BiK₃S₄ (Cmc2₁)
functional: PBE0
calculated electronic band gap: 2.91 eV

ordered PdGe₀.₅Si₀.₅ (010) (P2₁/m), 7.0 Å film
functional: PET-OMAD-S (machine-learned potential)
specific surface energy: 1.37 J/m2

TaNb₂TiC₄ (P2/m), neutral tantalum-on-niobium antisite (site 2 of 2), 32-atom cell
functional: DFT-r2SCAN
mean density of states in a window of roughly ±0.4 eV centred on EF: 0.320 states/eV per atom

body-centered tetragonal In
functional: r2SCAN+D3(BJ)
mean density of states in a window of roughly ±0.2 eV centred on EF: 0.424 states/eV per atom
average band velocity magnitude at EF: 15.76 10⁵ m/s

PdSeS (100) (Pca2₁), 11.4 Å film
functional: optB86b-vdW
calculated electronic band gap: 0.00 eV
measured: bulk PdSeS (alloy, Pbca): band gap 0.65 eV

YLuV2O8 (I-4m2)
functional: DFT-PBE
harmonic average of the effective mass of holes over crystal directions: 4.243 m_e
isotropic shear modulus μ (Hill approximation): 51.43 GPa
Hill-averaged Young's modulus: 136.6 GPa
stiffness matrix element C11: 236.3 GPa
stiffness matrix element C12: 49.11 GPa

AlNbTi₂C₂ (P3m1), neutral niobium-on-titanium antisite (site 4 of 4), 48-atom cell
functional: DFT-PBE
remark: doubtful: the average over energy may be far from the value at the Fermi level itself, and can even change the other way
mean density of states in a window of roughly ±0.4 eV centred on EF: 0.343 states/eV per atom

Sn₂CdHgBa₄ (101̄0) (R3̄m), 3.5 Å film
functional: DFT-PBE
avg. NN distance rNN: 3.367 Å
slab thickness between the outermost nuclei: 2.893 Å
shortest interatomic distance d_min: 3.248 Å

ZrSe₂ (Pca2₁)
functional: DFT-PBEsol
length of lattice vector a: 6.674 Å
lattice parameter b: 6.335 Å
length of lattice vector c: 6.381 Å
mass per unit volume: 6.134 g cm⁻³
avg. NN distance rNN: 2.634 Å
shortest interatomic distance d_min: 2.582 Å
measured: ZrSe2 (P-3m1): density 5.47 g/cm³

beta-Si₃N₄, aluminum-for-silicon substitution, 1 in 12
functional: MACE-MPA-0 (machine-learned potential)
ΔE_sub: 0.88 eV

GaInPAs (R3m), neutral gallium vacancy, 28-atom cell, from the pure elements
functional: DFT-PBEsol
remark: doubtful: it includes the strain energy of another functional's geometry
E_form: 3.82 eV

ordered BeBr₁.₅Cl₀.₅ (Cm)
functional: HSE06@PBE
calculated electronic band gap: 6.72 eV